Simulation summary

[MACE-MPA-0+D3(BJ) (machine-learned potential)] ordered Sn₀.₅Si₀.₅O₂ (I4₁md, no. 109): wavenumber of the lowest-lying optical phonon at the Brillouin zone centre (negative if imaginary) = 121.1 cm⁻¹
[PBE+D3(BJ)] InVTe₃ (P3m1, no. 156), under biaxial strain of -1% in the (0001) plane: net spin moment = 0.40 Bohr magnetons per atom
[PBE] MgMnO₂ (C2/m, no. 12): net spin moment = 0.00 Bohr magnetons per atom
[PBE0@PBE] ordered W₀.₇₅Mo₀.₂₅O₃ (P4, no. 75): calculated VBM–CBM gap = 3.03 eV
[vdW-DF-cx] ordered Cs₀.₅Rb₀.₅SnCl₃ (P4/mmm, no. 123): calculated smallest direct gap = 0.641 eV
[PBE] HfWO₅ (I4mm, no. 107): wavenumber of the lowest-lying optical phonon at the Brillouin zone centre (negative if imaginary) = -165.8 cm⁻¹
[rSCAN] indium nitride (P6̄m2, no. 187): density of states within about 0.2 eV of the Fermi energy = 0.105 states/eV per atom
[PBEsol] ordered Sr₀.₅Ca₀.₅SnO₃ (Fm3̄m, no. 225) (remark: doubtful): hole effective mass (harmonic mean over directions) = 0.989 m_e
[MACE-MPA-0 (machine-learned potential)] ordered Hf₀.₆Zr₀.₄N (R3̄m, no. 166), under biaxial strain of -1.5% in the (0001) plane: E(ε) − E(0) = 7.199 meV/atom, average in-plane normal stress (+ tensile, − compressive) = -6.578 GPa
[PBE] Lu₂VAl₈ (P4/mmm, no. 123): a = 4.162 Å, c lattice constant = 11.64 Å
[PBE] ordered In₀.₇₅Ga₀.₂₅Sb (Cm, no. 8) (remark: doubtful): VRH shear modulus G = 19.79 GPa, VRH-averaged elastic modulus E = 50.59 GPa, Poisson's ratio (Hill) = 0.278, Vickers hardness (empirical model) = 2.989 GPa, longitudinal sound speed in the polycrystalline material = 3.462 km s⁻¹, polycrystalline transverse sound velocity = 1.920 km s⁻¹
[PET-OMat-S (machine-learned potential)] vacancy-ordered double perovskite cesium hexabromostannate: wavenumber of the lowest-lying optical phonon at the Brillouin zone centre (negative if imaginary) = 19.40 cm⁻¹
[PBE] half-Heusler ErPtBi: net spin moment = 0.91 Bohr magnetons per atom
[PBE] MgPb4SSe4 (I4mm), +0.8% biaxial strain in the (110) plane: lattice strain perpendicular to the (110) planes = -0.157 %
[PBEsol] Cs2NaAlCl6 (Fm-3m), -1% biaxial strain in the (001) plane: effective mass of electrons = 0.43 m_e
[PBEsol] Ti₃SiO₈ (P2/m, no. 10), under biaxial strain of -1.2% in the (001) plane (remark: doubtful): effective mass of electrons = 0.96 m_e
[PBEsol] cubic barium titanate, uniaxial strain ∥ [111]: -3.6%, transverse dimensions constant: calculated VBM–CBM gap = 1.67 eV [experiment: unstrained BaTiO3 (Pm-3m): band gap = 3.41 eV (thermal gap from high-temperature equilibrium conductivity (above 600 C), conductivity minimum vs PO2)]
[r2SCAN] V2SnSiH2 (Pmm2): calculated VBM–CBM gap = 0.00 eV
[WC] Fe₂PtNi (Pmmm, no. 47), under biaxial strain of -1.6% in the (010) plane: density of states within about 0.2 eV of the Fermi energy = 0.644 states/eV per atom, average electron speed at the Fermi level = 3.966 10⁵ m/s, spin polarisation near the Fermi level = -28.96 %, largest single-site spin moment (m_max) = 2.620 μ_B
[WC] MnFePtNi (Pmmm), +2.4% uniaxial strain along [100]: net spin moment = 1.72 Bohr magnetons per atom
[PBEsol] Sb₂STe₂, 2D sheet, biaxially strained in plane by -0.75% (remark: doubtful): CBM depth below vacuum = 3.95 eV
[PBE] γ-germanium nitride (Fd3̄m, no. 227): energy relative to the P63/m phase = 67.33 meV/atom
[PBEsol] AgCu (P3m1), -1.5% biaxial strain in the (11-20) plane: density of states within about 0.2 eV of the Fermi energy = 0.285 states/eV per atom, average electron speed at the Fermi level = 11.08 10⁵ m/s, average in-plane normal stress (+ tensile, − compressive) = -2.567 GPa
[PBE+D3] chalcopyrite magnesium silicon phosphide (I4̄2d, no. 122): cell volume per atom = 20.8 A^3/atom [experiment: volume = 20.65 Å³/atom (diffraction)]
[PBE] HgZnS2 (P3m1): a = 4.022 Å, c lattice constant = 6.686 Å, crystallographic density D_x = 5.851 g/cm³, mean nearest-neighbour distance = 2.419 Å
[PBE+D3(BJ)] lithium aluminum disulfide (R3m, no. 160) (remark: without LO-TO splitting): highest phonon wavenumber at q = 0 (without LO–TO splitting) = 571 cm⁻¹
[PBEsol] TeSe3 (Cmmm): cell volume per atom = 23.8 A^3/atom
[PBE] tetragonal perovskite lead titanate, (001) plane strained biaxially by +1%, remaining dimensions unchanged (remark: without LO-TO splitting): highest phonon wavenumber at q = 0 (without LO–TO splitting) = 757 cm⁻¹ [experiment: unstrained PbTiO3 (tetragonal, P4mm): highest zone-centre phonon = 794 cm⁻¹ (single crystal, A1(LO3) mode, Raman)]
[LDA] NiAs-type aluminum arsenide: density of states within about 0.2 eV of the Fermi energy = 0.199 states/eV per atom, average electron speed at the Fermi level = 6.729 10⁵ m/s
[r2SCAN] SrAuAs (P63/mmc) (remark: without LO-TO splitting): highest phonon wavenumber at q = 0 (without LO–TO splitting) = 157 cm⁻¹
[RPBE] Cd₂ZnTe₃ (Cm, no. 8), +1% uniaxial deformation along [001]: calculated VBM–CBM gap = 0.70 eV
[GLLB-SC] monoclinic lithium metaborate, under biaxial strain of -1% in the (001) plane: calculated VBM–CBM gap = 9.62 eV [experiment: unstrained LiBO2 (P21/c): optical gap = 7.56 eV (vacuum-UV transmission cutoff)]